Simulation summary

Formula  Symmetry  System  Theory  Remark  ω$_{max}$(Γ) [1/cm]  experiment
CaB$_{2}$HfO$_{6}$  R$\bar{3}$c  -3.6% (0001) biaxial strain  DFT-r2SCAN  without LO-TO splitting  1295  -
intermetallic AgCuIn  I4mm  -3% (100) biaxial strain  PET-MAD-S 1.6 (machine-learned potential)  without LO-TO splitting  170  -
Hf2CoPtGe2  P3m1  -  DFT-PBEsol  without LO-TO splitting  241  -
hexagonal diamond Si  P63/mmc  -  SCC-DFTB (tight binding)  without LO-TO splitting  508  highest zone-centre phonon = 516 cm⁻¹ (4-layer polytype, powder, Raman at room temperature)
Mg3Lu  Fm-3m  -  DFT-PBEsol  without LO-TO splitting  241  -
Ba4BiAsO8  Cmmm  -0.75% uniaxial strain along [100]  DFT-PBEsol  without LO-TO splitting  658  -
Al2PAs  R-3m  +2.4% biaxial strain in the (0001) plane  DFT-r2SCAN  without LO-TO splitting  346  -
Cd$_{6}$SeS$_{3}$Te$_{2}$  C2  [100]–[010] shear strain: +3.6%  DFT-r2SCAN  without LO-TO splitting  266  -
lead zinc selenide PbZn$_{3}$Se$_{4}$  P$\bar{4}$3m  lattice parameters set to PbZn$_{3}$S$_{4}$ values  optB88-vdW  doubtful: the pseudopotential, basis or grid may have caused an error; without LO-TO splitting  266  -
cadmium lead sulfide CdPbS$_{2}$  R3m  -  DFT-HSE06  without LO-TO splitting  285  -
cesium lanthanum oxide CsLaO$_{2}$  R$\bar{3}$m  -  DFT-r2SCAN  without LO-TO splitting  415  -
copper(I) tetracyanoborate (CuBC$_{4}$N$_{4}$)  P$\bar{4}$3m  -0.8% (001) biaxial strain  DFT-PBEsol  without LO-TO splitting  2267  -
strontium vanadium palladium oxide SrV$_{2}$PdO$_{8}$  P$\bar{3}$  -  LDA+U  without LO-TO splitting  954  -
cesium yttrium lutetium fluoride CsYLuF$_{7}$  Amm2  -  DFT-r2SCAN  without LO-TO splitting  497  -
CSi$_{7}$  Amm2  -  DFT-PBEsol  without LO-TO splitting  626  -
Ba2Cu3S5  Cmmm  +3% biaxial strain in the (001) plane  DFT-r2SCAN  without LO-TO splitting  341  -
K$_{2}$HgSiSe$_{4}$  I$\bar{4}$2m  -  PET-OMat-S (machine-learned potential)  without LO-TO splitting  382  -
ordered Cd$_{0.25}$Hg$_{0.5}$Zn$_{0.25}$S  Cm  -1.5% uniaxial deformation along [100], cell otherwise fixed  Stillinger-Weber (force field)  without LO-TO splitting  434  -
Ga$_{3}$B$_{2}$Sb$_{5}$  R3m  -  DFT-PBEsol  without LO-TO splitting  560  -
zirconium nitride Zr$_{2}$N  P$\bar{3}$m1  -  DFT-HSE06  without LO-TO splitting  512  -
sodium potassium zinc sulfide NaKZnS$_{2}$  P3m1  -  BEEF-vdW  without LO-TO splitting  304  -
intermetallic ScNi$_{4}$Au  F$\bar{4}$3m  -  DFT-r2SCAN  without LO-TO splitting  360  -
hafnium gallium carbide Hf$_{5}$Ga$_{2}$C$_{3}$  R$\bar{3}$m  P = 12 GPa  PET-OMAD-S (machine-learned potential)  without LO-TO splitting  667  -
sodium indate (NaInO$_{2}$)  I$\bar{4}$2d  -  PET-OMat-S (machine-learned potential)  doubtful: it relaxed to a cell whose proportions differ from the given one's by over 8%; without LO-TO splitting  587  -